ordered MgTe0.2Se0.8 (Immm, No. 71); PBEsol; volume 21.3 Å³ per atom
PtIn2 (I4/mcm, No. 140); HSE06 (remark: doubtful); density of states within about 0.2 eV of the Fermi level 0.341 states/eV per atom
In2GaP3 (I-4m2, No. 119), under biaxial strain of -1.5% in the (001) plane; PET-OMAD-S (machine-learned potential); mean lattice thermal conductivity at 300 K 34.88 W/(m K); lattice thermal conductivity across the c axis at 300 K 38.21 W/(m K); mean lattice thermal conductivity at 300 K with a single isotope of each element 35.57 W/(m K)
CaZrPbO5 (P-1, No. 2), uniaxially strained by +1.2% along [100]; DD-RSH-CAM+SOC; calculated smallest direct gap 4.212 eV
CdZnHg2STe3 (Amm2); OFR2; energy of mixing from CdHg3STe3 and CdZn3STe3 in the Amm2 structure 2.251 meV/atom
PbCd2SSe2 (P3m1); rSCAN; calculated smallest direct gap 1.275 eV
ordered KMg0.5Zn0.5AuSe2 (C222, No. 21); HSE06 (remark: doubtful: the cell and its end members may not have kept one structure); energy of mixing from KMgAuSe2 and KZnAuSe2 in the P2/c structure 5.128 meV/atom
LiYCl4 (C2/m, No. 12); r2SCAN+D3(BJ)-ATM; calculated band gap 4.17 eV
ordered InAs0.25Sb0.75 (Pmm2, No. 25), under biaxial strain of -2% in the (001) plane; r2SCAN; lattice constant a 4.467 Å; lattice constant b 8.954 Å; lattice constant c 6.567 Å; density 5.686 g/cm³; mean distance to the nearest neighbour 2.731 Å; shortest distance from Sb to its first shell of neighbours 2.798 Å
MgTi2Au3 (P4/mmm, No. 123); r2SCAN; lowest optical phonon at the zone centre (negative if imaginary) 57.29 cm⁻¹
Tl2HSeBr (P21/m, No. 11), under biaxial strain of +1.2% in the (001) plane; M05-2X; calculated band gap 4.46 eV
TiCu5Sb (P4/mmm, No. 123); r2SCAN; calculated band gap 0.00 eV
scheelite lanthanum niobate, uniaxially strained by +3% along [001], zero transverse strain; r2SCAN (remark: without LO-TO splitting); top optical phonon 803 cm⁻¹ [experimental value: unstrained LaNbO4 (monoclinic fergusonite, C2/c): highest zone-centre phonon = 803.4 cm⁻¹ (powder, 300 K, Raman spectroscopy)]
WMo2Se2Te4 (P-6m2); HISS; calculated band gap 0.88 eV
SnPtO4 (I41md, No. 109); PBEsol; lowest optical phonon at the zone centre (negative if imaginary) -51.06 cm⁻¹
strontium aluminate (Ama2, No. 40); r2SCAN; mean electron mass 0.45 electron masses
NbAl2 (P2/m, No. 10); HSE06; density of states within about 0.2 eV of the Fermi level 0.424 states/eV per atom
HfZrPtTe6 (Cm, No. 8); LDA (remark: doubtful: it includes the strain energy of another functional's geometry); energy of formation -0.62 eV per atom
SrCr2C2 (I4/mmm, No. 139), under biaxial strain of +1% in the (001) plane; HSE06; volume 15.0 Å³ per atom
FeMn4 (I4/m), at 4 GPa; PBEsol; net moment 0.00 μB per atom
ordered Cd0.4Zn0.6S0.4Te0.6 (R3m, No. 160), under biaxial strain of +0.8% in the (0001) plane; DD-RSH-CAM; calculated smallest direct gap 1.264 eV
CrFe2I6 (C2/m, No. 12); HSE06 (remark: doubtful: it includes the strain energy of another functional's geometry); energy of formation -0.66 eV per atom
ordered Mg0.4Hg0.2Cd0.4S (I-4m2, No. 119), under 1.5 GPa; LDA; calculated smallest direct gap 1.088 eV
Ta2RhAu3 (Pm, No. 6); PET-OMat-S (machine-learned potential); volume 17.0 Å³ per atom
hexagonal boron nitride, [1-100]–[0001] shear strain: +3%; r2SCAN+rVV10; energy relative to the unstrained cell 0.150 meV/atom; shear stress 0.181 GPa
Au2In3Sb (P-4m2, No. 115); r2SCAN; resistivity from phonons at 300 K (in the basal plane) 23.21 μΩ cm; resistivity from phonons at 300 K (along c) 28.80 μΩ cm; electron-phonon coupling constant λ 0.706; electrons' mean free path at 300 K 6.335 nm
FeCu3 (P4/mmm, No. 123); HSE06; elastic constant C33 142.8 GPa; elastic constant C44 59.03 GPa; largest spin moment on one atom 3.489 μB; Poisson's ratio (Hill average) 0.339
MgYCu2 (Fm-3m, No. 225); PET-MAD-S 1.6 (machine-learned potential) (remark: without LO-TO splitting); top optical phonon 225 cm⁻¹
Mg2PtCu (P4/mmm); r2SCAN+SOC (remark: doubtful); density of states within about 0.2 eV of the Fermi level 0.293 states/eV per atom; mean Fermi velocity 9.039 10⁵ m/s
smithsonite (zinc carbonate) (R-3c, No. 167); r2SCAN; volume 9.3 Å³ per atom [experimental value: volume = 9.39 Å³/atom (diffraction)]
YZnPO (R-3m, No. 166); r2SCAN0; calculated smallest direct gap 2.926 eV
Pt2AuZn3 (P4/mmm, No. 123); PBEsol (remark: without LO-TO splitting); top optical phonon 213 cm⁻¹